We ran DFT (r2SCAN) on the 99Ru Mössbauer spectrum of Nb2Ru3Zn (space group Cmmm) and found that its average Mössbauer isomer shift (IS) referenced to ruthenium metal is -0.16 mm/s.
We ran r²SCAN+rVV10 on C16H16N4OS (space group P-1) and found that its principal EFG component V_zz at the O site is 17.1 ×10²¹ V/m², its η_Q(O) is 0.72, its magnitude of C_Q(O) is 10.6 MHz, its frequency of the uppermost O NQR line is 2.94 MHz, its principal EFG component V_zz at the S site is 21.3 ×10²¹ V/m² and its η_Q(S) is 0.61.
We ran r²SCAN+rVV10 on PuTm3Cs3S8 (space group R-3m) and found that its 5p orbital population per Cs atom (occupied states) is 6.0, its centroid of the occupied Cs 5p PDOS (E_VBM = 0) is -8.16 eV, its 5d orbital population per Tm atom (occupied states) is 1.8, its 6d orbital population per Pu atom (occupied states) is 2.4, its 5f orbital population per Pu atom (occupied states) is 5.0 and its centroid of the occupied Pu 5f PDOS (E_VBM = 0) is -1.19 eV.
We ran DFT (r2SCAN) on Ni4As3SeS4 (space group R3) and found that its elastic tensor component C15 is -0.5 GPa.
When Cs2ZnMnF6 (space group Fm-3m) is calculated with hybrid DFT (HSE06), the largest magnitude of the magnetisation integrated over one Mn-centred atomic sphere is 4.34 μB.
We ran DFT (r2SCAN) on PdSb2 (space group Pnnm) and found that its volume per atom is 23.9 Å^3/atom. Experiment gives PdSb2 (Pa-3) a volume of 22.45 Å³/atom (diffraction).
We ran DFT (r2SCAN) on Ti2CrB6 (space group P6/mmm) and found that its reflectance at 450 nm is 50 %, its reflectance at 550 nm is 52 %, its reflectance at 633 nm is 53 % and its reflectance at 650 nm is 54 %.
When Ba2Mg3Ga2 (space group C2/m) is calculated with DFT (r2SCAN), the absorption cross section per unit volume of a small sphere in water from 400 to 700 nm is 17 μm²/μm³ and the absorption cross section per unit volume of a small sphere in water from 700 to 1350 nm is 6.6 μm²/μm³.